triclinic Hf15IO32 (space group P1) by DFT-r2SCAN → cell volume per atom 11.7 Å³/atom
monoclinic LiMnPd14S16 (space group Cm) by DFT-r2SCAN → cell volume per atom 17.4 Å³/atom
triclinic Sr39NdCu15HgO64 (space group P1) by r2SCAN+U → cell volume per atom 14.2 Å³/atom
orthorhombic VSe2 (space group Pnnm) by r2SCAN+rVV10 → cell volume per atom 20.1 Å³/atom
monoclinic HfV2N3 (space group C2/m) by DFT-r2SCAN → cell volume per atom 10.1 Å³/atom
monoclinic Mo7Si16AsO48 (space group P2) by r2SCAN+U → cell volume per atom 11.8 Å³/atom
CsCo4O8 (space group P63/mmc) by DFT-r2SCAN → cell volume per atom 14.8 Å³/atom
MgV10Cu7 (space group Amm2) by DFT-r2SCAN → cell volume per atom 12.8 Å³/atom
rhombohedral Y20Hf9N32 (space group R32) by DFT-HSE06 → cell volume per atom 14.2 Å³/atom
orthorhombic MgSi2B12 (space group Pnma) by DFT-r2SCAN → cell volume per atom 9.4 Å³/atom; vs expt.: volume 9.35 Å³/atom (diffraction)
cubic BaScO3 (space group Pm-3m) by DFT-r2SCAN → cell volume per atom 14.6 Å³/atom
monoclinic YInS2 (space group C2) by r2SCAN+rVV10 → cell volume per atom 25.9 Å³/atom
monoclinic GeAs2O5 (space group P21) by DFT-r2SCAN → cell volume per atom 16.8 Å³/atom
monoclinic GdBi23Cu8O48 (space group C2) by r2SCAN+U → cell volume per atom 14.9 Å³/atom
Ta7Nb2Pb2 (space group I4/mmm) by DFT-r2SCAN → cell volume per atom 20.4 Å³/atom
rhombohedral PtAg2F (space group R-3m) by DFT-r2SCAN → cell volume per atom 14.6 Å³/atom